Computed values

Within ωB97X, a neutral Nb vacancy (V_Nb) in Y3NbO7 (C2221) (supercell of 44 atoms) (remark: doubtful) is found to have a calculated widest gap near the Fermi level of 4.832 eV.
H2Cu3O2F4 (P21/c) was studied in HSE06 (remark: not the ground state), where its calculated widest gap near the Fermi level equals 4.180 eV, its calculated gap between filled and empty levels equals 4.180 eV and its largest spin moment on one atom equals 0.816 μB.
Within HSE06, a neutral Al vacancy (V_Al) in AlNbO4 (P2/c) (supercell of 48 atoms) is found to have a calculated widest gap near the Fermi level of 3.112 eV, a calculated gap between filled and empty levels of 0.220 eV, a net spin moment of the cell of 3 μB and a largest spin moment on one atom of 0.710 μB.
Ru at the Fe position (Ru_Fe) in Ba3MgFe2O9 (P-3m1) (1-in-6 replacement) was studied in HSE06, where its calculated widest gap near the Fermi level equals 1.051 eV, its calculated gap between filled and empty levels equals 1.051 eV, its net spin moment of the cell equals 0.000 μB and its largest spin moment on one atom equals 2.813 μB.
ScInGaN3 (C2) was studied in HISS, where its calculated widest gap near the Fermi level equals 3.804 eV and its calculated gap between filled and empty levels equals 3.804 eV.
Pb at the Al position (Pb_Al) (site 3 of 7) in Al7P2AsSb4 (R3m) (1-in-28 replacement) was studied in LC-ωPBE (remark: doubtful), where its calculated widest gap near the Fermi level equals 0.827 eV, its net spin moment of the cell equals 0.000 μB and its largest spin moment on one atom equals 0.021 μB.
Cd2GeSe4 (I-4) was studied in SG4, where its calculated widest gap near the Fermi level equals 1.001 eV and its calculated gap between filled and empty levels equals 1.001 eV.
Within r2SCAN+SOC, P at the S position (P_S) (site 3 of 3) in BaAu2SiS3Se (P1) (x_P = 16.7%) is found to have a calculated widest gap near the Fermi level of 0.939 eV and a calculated gap between filled and empty levels of 0.000 eV.
Mg2TiO4 (P4122) was studied in LC-ωPBE, where its calculated widest gap near the Fermi level equals 10.64 eV and its calculated gap between filled and empty levels equals 10.64 eV.
Ti at the Y position (Ti_Y) in YSc2InN4 (C2/m) (1-in-4 replacement) was studied in HSE06, where its calculated widest gap near the Fermi level equals 1.607 eV and its calculated gap between filled and empty levels equals 0.000 eV.
Experimentally, CdSe0.6Te0.4 (hexagonal, P63mc) has a band gap of 1.55 eV (film, optical absorption). Within BEEF-vdW, a neutral Cd vacancy (V_Cd) (site 1 of 3) in Cd5Se3Te2 (I-4m2) (supercell of 30 atoms) is found to have a calculated widest gap near the Fermi level of 0.797 eV and a calculated gap between filled and empty levels of 0.797 eV.
Experimentally, undoped GaN (hexagonal) has a band gap of 3.4 eV (298 K, direct, approximate). W at the Ga position (W_Ga) in B1 GaN (1-in-16 replacement) was studied in HSE12, where its calculated widest gap near the Fermi level equals 1.321 eV, its calculated gap between filled and empty levels equals 0.578 eV and its largest spin moment on one atom equals 1.728 μB.
Within r2SCAN+D3(BJ), a neutral Te vacancy in Hf4S2Se5Te (Pm) (48-atom cell) (remark: doubtful) is found to have a calculated widest gap near the Fermi level of 0.745 eV.
Within HSE06, a neutral Al vacancy (V_Al) in delta-LiAlO2 (supercell of 40 atoms) is found to have a calculated widest gap near the Fermi level of 6.442 eV, a calculated gap between filled and empty levels of 0.000 eV, a net spin moment of the cell of 3 μB and a largest spin moment on one atom of 0.671 μB.
Within HSE06, a neutral Se self-interstitial (Se_i) in Hg2SeTe (R3m) (supercell of 32 atoms) is found to have a calculated widest gap near the Fermi level of 0.599 eV and a calculated gap between filled and empty levels of 0.599 eV.
Within HSE06, Se at the Cl position (Se_Cl) in Rb2TiCl4Br2 (I4/mmm) (1-in-16 replacement) is found to have a calculated widest gap near the Fermi level of 1.851 eV, a calculated gap between filled and empty levels of 1.851 eV, a net spin moment of the cell of 1 μB and a largest spin moment on one atom of 0.551 μB.
Zn at the Hg position (Zn_Hg) (site 3 of 5) in CdHg5Te6 (P1) (1-in-10 replacement) was studied in HSE06, where its calculated widest gap near the Fermi level equals 0.259 eV and its calculated gap between filled and empty levels equals 0.259 eV.
A neutral Te vacancy (V_Te) (site 5 of 5) in CdHg5SeTe5 (P1) (supercell of 24 atoms) was studied in HISS, where its calculated widest gap near the Fermi level equals 1.000 eV and its calculated gap between filled and empty levels equals 1.000 eV.
Within DD-RSH-CAM, a neutral S-on-Pb antisite (S_Pb) (site 1 of 3) in Pb5SnS6 (C2/m) (supercell of 36 atoms) is found to have a calculated widest gap near the Fermi level of 0.762 eV and a calculated gap between filled and empty levels of 0.762 eV.
Within rSCAN, Sr at the K position (Sr_K) in Rb2KAg3Sb2 (R-3m) (1-in-4 replacement) is found to have a calculated widest gap near the Fermi level of 1.208 eV and a calculated gap between filled and empty levels of 0.000 eV.
Within HSE06, Co at the Ca position (Co_Ca) in brownmillerite Ca2Al2O5 (1-in-8 replacement) is found to have a calculated widest gap near the Fermi level of 4.769 eV, a calculated gap between filled and empty levels of 4.769 eV, a net spin moment of the cell of 3 μB and a largest spin moment on one atom of 2.700 μB.
AuAsS4 (P-1) was studied in HSE06+D3(BJ), where its calculated widest gap near the Fermi level equals 1.922 eV and its calculated gap between filled and empty levels equals 1.922 eV.
A 2D form of Pt4S3Se5 was studied in HISS, where its calculated widest gap near the Fermi level equals 2.383 eV and its calculated gap between filled and empty levels equals 2.383 eV.
Within HSE06, Se at the Si position (Se_Si) (6-fold site) in benitoite-type BaSi4O9 (1-in-8 replacement) is found to have a calculated widest gap near the Fermi level of 5.464 eV and a calculated gap between filled and empty levels of 5.464 eV.